DFT results

According to r²SCAN, Mg2Sc2O5 (P63/mmc) (-3% uniaxial strain along [1-100]) has a total energy per atom referenced to zero strain of 5.131 meV/atom and a uniaxial stress (+ tensile, − compressive) of -4.307 GPa.
According to rVV10, ClCoTe (C2/m) (remark: doubtful) has a hole eff. mass (directional harmonic avg.) of 1.917 mₑ.
At the LDA level, Ge2MoSi4Ti2 (C222) shows an electronic DOS in a window of about ±0.2 eV centered on the Fermi energy of 0.309 states/eV per atom.
According to r²SCAN, TiFeGe (P63/mmc) has a computed E_g of 0.00 eV.
According to r²SCAN, X2-O5SiY2 (C2/c) (-2% biaxial strain in the (001) plane) has a longest Y–neighbour distance in the first coordination sphere of 2.614 angstrom and a lattice strain Δd/d_0 of the (001) planes of 0.995 %.
At the optB86b-vdW level, AlNaSe2 (I-42d) (+0.8% uniaxial strain along [110]) shows a computed minimum direct energy gap of 2.667 eV.
According to GGA-PBEsol, Bi2Se3 (R-3m) (at 2 GPa) has a mean atomic volume of 25.6 Å³ per atom. In experiments on Bi2Se3 (R-3m) at ambient pressure, the volume is 28.38 Å³/atom (diffraction).
According to HSE06+D3, WMo2Se4Te2 (P3m1) (+3.6% uniaxial strain along [11-20], other dimensions held) has a computed E_g of 0.71 eV.
At the MACE-MPA-0 (machine-learned potential) level, Ga2MnNi (P4/mmm) (remark: doubtful: it relaxed to a cell whose proportions differ from the given one's by over 8%) shows a G_Hill of 38.88 GPa, a VRH Young's modulus of 105.2 GPa, an elastic modulus C11 of 160.9 GPa, an elastic modulus C12 of 87.70 GPa, an elastic modulus C13 of 113.6 GPa and an elastic modulus C33 of 126.1 GPa.
At the GGA-PBEsol level, Hf3Cr5 (Cmmm) (remark: doubtful) shows a mean atomic volume of 15.0 Å³ per atom.
At the HSE level, Ca4Se5Zn (R-3m) shows a computed E_g of 2.92 eV.
According to HSE, Al3Nb2Ni (R-3m) has a computed E_g of 0.00 eV.
According to PBEsol+DMFT, Ni2S (Cmcm) has a maximum PM-phase persistent d-shell moment of 0.143 μB, a largest instantaneous d-electron local moment of 1.045 μB and an effective mass enhancement of 1.533.
According to GGA-PBEsol, Cu3Zn4 (I4/mmm) (remark: without LO-TO splitting) has a highest phonon wavenumber at q = 0 (without LO–TO splitting) of 216 cm-1.
At the PET-OMat-S (machine-learned potential) level, AsHgP (P3m1) (remark: doubtful: it relaxed to a cell whose proportions differ from the given one's by over 8%) shows a mean atomic volume of 27.7 Å³ per atom.
At the HSE level, SrAgTeCl (P4/nmm) shows an enthalpy of formation of -1.52 eV/atom.
At the PBEsol+DMFT level, CrCs2I6Na (P-3m1) shows a maximum PM-phase persistent d-shell moment of 3.410 μB and a largest instantaneous d-electron local moment of 3.586 μB.
At the LDA+SOC level, MnS2 (P6_3mc) shows a magnetic moment per atom of 0.89 μB/atom.
At the r2SCAN+D3(BJ)-ATM level, C4H12F4O2S2Sn2 (P-1) (at 3 GPa) shows a mean atomic volume of 9.9 Å³ per atom. In experiments on C4H12F4O2S2Sn2 (P-1) at ambient pressure, the volume is 11.90 Å³/atom (100 K, diffraction).
At the GGA-PBEsol level, GaMg (C2/m) shows a mean atomic volume of 18.9 Å³ per atom. Experiment gives GaMg (I41/a) a volume of 19.16 Å³/atom (diffraction).
At the r²SCAN level, F2Hf2NbO8V (Cm) (at 2 GPa) (remark: doubtful) shows a hole eff. mass (directional harmonic avg.) of 5.998 mₑ.
At the mTASK level, CsPbInBr5Cl (P1) (at 1.5 GPa) shows a computed minimum direct energy gap of 4.022 eV.
According to LDA, Pt2Si6Ti (P-3m1) (remark: doubtful: it includes the strain energy of another functional's geometry) has an enthalpy of formation of -0.40 eV/atom.
According to LDA, InAl4N2As3 (R3m) has an electronic DOS in a window of about ±0.2 eV centered on the Fermi energy of 0.097 states/eV per atom.